Calculated properties

r2SCAN+U run on Cl6HgLi2Mn [R3, #146] finished: effective mass of electrons = 0.74 m0
r2SCAN run on AgF6KZr [P312, #149] finished: in-plane (ab) electron effective mass = 0.71 m0, electron mass parallel to the c-axis = 0.87 m0
r2SCAN+U run on K2Cu(SeO3)2 [C2/m] finished: K 3p orbital occupancy per atom = 6.0, centroid of the occupied K 3p PDOS (E_VBM = 0) = -11.73 eV, Cu 3d orbital occupancy per atom = 9.2, centroid of the occupied Cu 3d PDOS (E_VBM = 0) = -3.07 eV, Se 4p orbital occupancy per atom = 2.2, centroid of the occupied Se 4p PDOS (E_VBM = 0) = -4.65 eV
r2SCAN+rVV10 run on Tl2AsOF5 [I4mm] finished: avg. Bader vol. (Tl) = 27.6 Å3, avg. Bader vol. (As) = 5.5 Å3, avg. Bader vol. (O) = 15.6 Å3, avg. Bader vol. (F) = 14.1 Å3
r2SCAN run on Ag3F14Zr2 [P-1, #2] finished: net magnetization = 0.0 μ_B/atom
r2SCAN+rVV10 run on RbAmTe4 [P4/nbm] finished: formation energy per atom = -1.0 eV per atom
r2SCAN+U shifted to the HSE06 gap run on Al3FeO8Zn2 [R-3m, #166] finished: real part of the refractive index at 589 nm with the electric field perpendicular to c = 1.87, nc(589 nm) = 1.94
r2SCAN+U+rVV10 run on Ni2IBr3 [P-3m1] finished: hole eff. mass (ab plane) = 1.0 m0
r2SCAN+U+rVV10 run on Cl4CoCsTl [P21/m, #11] finished: electron DOS mass mde = 13 m0, effective DOS Nc (T = 300 K) = 1.2e+21 per cm³, energy of the next same-spin conduction band above the lowest conduction band = 0.00 eV, hole effective mass mh* = 1.9 m0, hole DOS mass mdh = 2.1 m0, valence band effective density of states Nv at room temperature = 7.5e+19 per cm³
r2SCAN run on Ag5Al3 [P-1, #2] finished: Ag 4d orbital occupancy per atom = 9.8, EF-referenced center of mass of the occupied Ag 4d partial DOS = -5.56 eV, Al 3p orbital occupancy per atom = 2.5, EF-referenced center of mass of the occupied Al 3p partial DOS = -3.98 eV
r2SCAN run on HfMgZn [P4/nmm, #129] finished: bulk modulus B = 72 GPa
r2SCAN run on NiRh2Te4 [C2/m, #12] finished: Ni-site Vzz = -5.13 ×10²¹ V/m², electric field gradient asymmetry η at the nickel nucleus = 0.41, size of the Ni NMR quadrupolar coupling CQ = 20.1 MHz, highest ν_NQR(Ni) = 10.3 MHz, Rh-site Vzz = 1.82 ×10²¹ V/m², electric field gradient asymmetry η at the rhodium nucleus = 0.04
r2SCAN run on BiCrMg14 [Amm2, #38] finished: 3d-projected local density of states at the Fermi level per eV per chromium atom = 0.34, 6s-projected local density of states at the Fermi level per eV per bismuth atom = 0.015, 6p-projected local density of states at the Fermi level per eV per bismuth atom = 0.38
r2SCAN run on La6N2SSe3 [C2/m, #12] finished: Se 4p orbital occupancy per atom = 4.5, EF-referenced center of mass of the occupied Se 4p partial DOS = -3.90 eV, S 3p orbital occupancy per atom = 4.4, EF-referenced center of mass of the occupied S 3p partial DOS = -4.67 eV
r2SCAN run on ordered MgGa1.5Al1.5 [Pmmm, #47] finished: ⟨q_Bader⟩(Mg) = 1.57 e, ⟨q_Bader⟩(Ga) = -0.99 e, ⟨q_Bader⟩(Al) = -0.06 e
r2SCAN run on AlRh2Ta [P4/mmm, #123] finished: calculated band-gap energy (incl. SOC) = 0.00 eV
r2SCAN+U run on CaCl6InNp [P-31c, #163] finished: Cl 3p orbital occupancy per atom = 5.5, centroid of the occupied Cl 3p PDOS (E_VBM = 0) = -3.10 eV
r2SCAN run on F2Zn [P42/nmc, #137] finished: energy separation between the two highest valence bands = 0.26 eV
r2SCAN run on AtCsO3 [R3m, #160] finished: hole eff. mass (ab plane) = 0.95 m0, mh* (∥ c) = 0.50 m0
r2SCAN run on FeNb2RuSb2 [Pm, #6] finished: effective mass of electrons = 0.34 m0
r2SCAN run on Ge2Pd2Sr [P4/nmm, #129] finished: Pd 4d orbital occupancy per atom = 9.3, EF-referenced center of mass of the occupied Pd 4d partial DOS = -3.52 eV, Ge 4s orbital occupancy per atom = 1.5, EF-referenced center of mass of the occupied Ge 4s partial DOS = -8.64 eV, Ge 4p orbital occupancy per atom = 3.0, EF-referenced center of mass of the occupied Ge 4p partial DOS = -3.00 eV
r2SCAN+rVV10 run on C15H15N5O2 [P-1] finished: N 2p orbital occupancy per atom = 3.0, centroid of the occupied N 2p PDOS (E_VBM = 0) = -5.81 eV
r2SCAN+rVV10 run on HfTe2 [R-3m] finished: absorption cross section per particle volume (C_abs/V) for a small sphere immersed in water, 400 to 700 nm = 20 μm²/μm³, absorption cross section per particle volume (C_abs/V) for a small sphere immersed in water, 700 to 1350 nm = 2.1 μm²/μm³
HSE06 run on BPS4 [I222, #23] finished: calculated band gap Eg = 3.1 eV; vs experiment: BPS4 (alloy, Ibam): band gap = 3.3 eV (UV-vis-NIR spectroscopy)
r2SCAN run on A15 Cr3Ge finished: real part ε1 of the complex permittivity for 633 nm light = 3.4, absorptive part ε2 of the complex permittivity for 633 nm light = 26
r2SCAN run on HfIrPdSc [F-43m, #216] finished: plasma frequency = 4.95 eV, √⟨v_F²⟩ = 5.36 ×10⁵ m/s, λ × ρ0 = 11.6 ×10⁻¹⁶ Ω m²
r2SCAN+rVV10 run on Cl10K4Mg3 [I4/mmm, #139] finished: avg. Bader vol. (K) = 21.9 Å3, avg. Bader vol. (Mg) = 5.3 Å3, avg. Bader vol. (Cl) = 31.9 Å3
r2SCAN run on Ca2Ir2Zn [Immm, #71] finished: C44 = 27.8 GPa, C55 = 34.7 GPa, C66 = 54.6 GPa
r2SCAN run on AlBaGaZn2 [I-4m2, #119] finished: Al-site Vzz = -2.05 ×10²¹ V/m², electric field gradient asymmetry η at the aluminum nucleus = 0.00, size of the Al NMR quadrupolar coupling CQ = 7.27 MHz, highest ν_NQR(Al) = 2.18 MHz
HSE06 run on Ba2InHfO6 [Fm-3m] finished: calculated band gap Eg = 0.0 eV
r2SCAN run on Bi2O6TiZn [P4mm, #99] finished: effective mass of electrons = 0.40 m0
r2SCAN + SOC run on ClNaO2Te [P21/m, #11] finished: r2SCAN+SOC band gap = 3.55 eV